FeP2O6 (C2/c): theory against experiment

Volume. Calculations give 12.19 Å³/atom with r2SCAN+U. In the lab it is 12.09 Å³/atom (295 K, diffraction).